First-principles data

ordered Hf$_{1.5}$Zr$_{0.5}$BS (space group P3m1, No. 156); MACE-MPA-0 (machine-learned potential); volume 16.1 Å³/atom
SBr (space group Aea2), at 2 GPa; HSE06+D3; volume 26.7 Å³/atom; vs measured: SBr (Aea2) at ambient pressure: volume = 30.02 Å³/atom (diffraction)
NaAgC$_2$ (space group P4/mmm, No. 123); DFT (PBEsol); hole mass (harmonic mean over directions) 0.881 m_e; shear modulus (Hill average) 20.70 GPa; Young's modulus (Hill average) 53.36 GPa; elastic constant C11 40.49 GPa; elastic constant C12 13.81 GPa
Mg$_2$Y (space group P6/mmm, No. 191); HISS; lowest optical phonon at the zone centre (negative if imaginary) 123.8 cm⁻¹
ordered Ba$_2$Sb$_{0.5}$P$_{0.5}$ (space group Cmcm, No. 63); r2SCAN meta-GGA; mean distance from P to its 9 nearest neighbours 3.582 Å
Ba$_2$AuP (space group Fm-3m, No. 225); RPA@r2SCAN; formation energy -1.03 eV/atom
HgScAu$_2$Si$_2$ (space group P-6m2, No. 187); r2SCAN meta-GGA; formation energy -0.33 eV/atom
LaYV$_2$O$_8$ (space group I-4m2, No. 119), at 12 GPa; M06-SX; calculated smallest direct gap 5.358 eV
CdTiTeO$_6$ (space group P312, No. 149); DFT (PBEsol); calculated band gap 1.96 eV
terbium ruthenium boride (TbRu₂B₂) (space group No. 139), uniaxially strained by -1.5% along [110]; HSE06 hybrid DFT (remark: without LO-TO splitting); highest zone-center phonon frequency 596 cm-1
RbNaAuBi (space group Ama2); r2SCAN+D3(BJ)-ATM; volume 33.0 Å³/atom
ZrPt7 (space group Fm-3m); HSE12+SOC; volume 15.6 Å³/atom
ScNb2Si (space group P4/mmm); optB86b-vdW; density of states within about 0.2 eV of the Fermi level 0.828 states/eV per atom
Dy$_2$CuAu (space group Fm-3m, No. 225), +3% shear strain between [110] and [001]; SevenNet-l3i5 (machine-learned potential); energy relative to the unstrained cell 1.543 meV/atom; shear stress 0.742 GPa
ordered AlP$_{0.4}$As$_{0.2}$Sb$_{0.4}$ (space group R3m, No. 160); r2SCAN meta-GGA; formation energy -0.46 eV/atom
BaAsF (space group Cmcm, No. 63), -1% biaxial strain in the (001) plane; PET-MAD-S 1.6 (machine-learned potential); energy relative to the unstrained cell 1.455 meV/atom; mean in-plane stress, positive in tension -1.007 GPa
ZrSnS$_2$Se$_2$ (space group P-3m1, No. 164); r2SCAN+rVV10; hole mass (harmonic mean over directions) 0.286 m_e
defect chalcopyrite magnesium gallium selenide; DFT-LDA; calculated band gap 1.71 eV; vs measured: band gap = 2.96 eV (defect chalcopyrite-like, tetragonal, powder, 300 K, UV-Vis-NIR diffuse reflectance)
SbAsSSe$_2$ (space group C2/m, No. 12); SCAN+rVV10; volume 24.4 Å³/atom
Hf$_4$NiSi (space group I422, No. 97); optB88-vdW; formation energy -0.48 eV/atom
TiNb$_2$N (space group P4/nmm, No. 129); HSE06 hybrid DFT; volume 13.9 Å³/atom
NaNbOCl$_4$ (space group C2, No. 5); r2SCAN+D3(BJ) (remark: without LO-TO splitting); highest zone-center phonon frequency 704 cm-1
Sc$_2$SiTe (space group R-3m, No. 166), +2% biaxial strain in the (10-10) plane; HSE06 hybrid DFT; lowest optical phonon at the zone centre (negative if imaginary) 118.2 cm⁻¹
RbGeSbBr$_6$ (space group P312, No. 149), -1% uniaxial strain along [0001]; SevenNet-l3i5 (machine-learned potential); energy relative to the unstrained cell 0.096 meV/atom; uniaxial stress, positive in tension -0.077 GPa